Computed values

InRbCs₂F₆ (Fm3̄m, no. 225)
functional: vdW-DF-cx
volume: 20.9 Å³/atom

Ti2Pt2GePb (R3m)
functional: DFT (LDA)
volume: 18.4 Å³/atom

MoW₃ (R3̄m, no. 166)
functional: PET-OMat-S (machine-learned potential)
volume: 16.1 Å³/atom

ZrGeSb (P4/nmm), -1% uniaxial strain along [001]
functional: DFT-PBEsol
volume: 20.5 Å³/atom

K₂TeCl₄ (I4/mmm, no. 139)
functional: LAK
volume: 30.3 Å³/atom

MgYGaO4 (Imma)
functional: DFT-r2SCAN
volume: 12.0 Å³/atom

CdCu₂GeTe₄ (I4̄2m, no. 121), at p = 2 GPa
functional: r²SCAN+rVV10
volume: 27.2 Å³/atom

Co₄IrSc (F4̄3m, no. 216)
functional: DFT-r2SCAN
volume: 12.7 Å³/atom

AlScMg₂ (P4/mmm, no. 123)
functional: DFT-PBEsol
volume: 20.2 Å³/atom

TlK₂CsCl₄ (P2/m, no. 10), ε_biax = +0.8% in the (001) plane
functional: DFT-r2SCAN
volume: 34.7 Å³/atom

In₂Y₂S (R3̄m, no. 166)
functional: DFT-PBEsol
volume: 25.5 Å³/atom

CuIr₂Y₂ (Immm, no. 71), -4.5% uniaxial deformation along [010]
functional: DFT-HSE06
volume: 19.4 Å³/atom

BaLaNO (R3m), +0.5% biaxial strain in the (10-10) plane
functional: DFT-r2SCAN
volume: 20.0 Å³/atom

Bi₂Mg₆N (Fm3̄m, no. 225)
functional: rev-vdW-DF2
volume: 20.6 Å³/atom

Al₂AgAsSe₂ (I4̄m2, no. 119)
functional: DFT-r2SCAN
volume: 24.1 Å³/atom

Ga₂CuRh₄Cr (P4/mmm, no. 123), at p = 5 GPa
functional: DFT-PBEsol
volume: 12.8 Å³/atom

Zn3AsBr3 (Pm)
functional: OFR2
volume: 26.5 Å³/atom

CdPb₂I₆ (P3̄1m, no. 162)
functional: PBEsol+D3
volume: 38.1 Å³/atom

GeHfO₃ (P2₁/m, no. 11)
functional: PET-OMat-S (machine-learned potential)
volume: 13.8 Å³/atom

BiSnPd₄ (F4̄3m, no. 216)
functional: HISS
volume: 18.3 Å³/atom

AlZr₂Sc (P4/mmm, no. 123)
functional: BEEF-vdW
volume: 21.5 Å³/atom

AgCuIn2Te4 (I-42m), +2% biaxial strain in the (001) plane
functional: N12
volume: 32.1 Å³/atom

Ga₃Ti₂N₅ (Imm2, no. 44)
functional: DFT-PBEsol
volume: 11.6 Å³/atom

NiLiBr₄ (I4̄, no. 82)
functional: DFT-HSE06
volume: 33.2 Å³/atom

Ba2AlBiO6 (Fm-3m)
functional: DFT-r2SCAN
volume: 13.4 Å³/atom

CdAg₂SiS₂Se₂ (Fmm2, no. 42)
functional: DFT (LDA)
volume: 22.8 Å³/atom

LaBN2 (R-3m), -0.75% biaxial strain in the (10-10) plane
functional: DFT-PBEsol
volume: 16.3 Å³/atom
observed: unstrained LaBN2 (P-1): volume = 12.64 Å³/atom (diffraction)

CN₆O (Pnma, no. 62), at p = 8 GPa
functional: HSE06+D3(BJ)
volume: 10.1 Å³/atom
observed: CN6O (Pnma) at ambient pressure: volume = 13.58 Å³/atom (150 K, diffraction)

Li₄W₅Ta (Cmmm, no. 65)
functional: r²SCAN+D3(BJ)
volume: 15.5 Å³/atom

Ga₅N₂As₃ (I4̄m2, no. 119)
functional: DFT-HSE06
volume: 17.5 Å³/atom

GeSi₃ (Pmmn, no. 59), ε_biax = +1.5% in the (001) plane
functional: DFT-PBEsol
volume: 21.0 Å³/atom

rock-salt caesium iodide
functional: DFT-PBEsol
volume: 55.9 Å³/atom
observed: CsI (Pm-3m): volume = 47.62 Å³/atom (diffraction)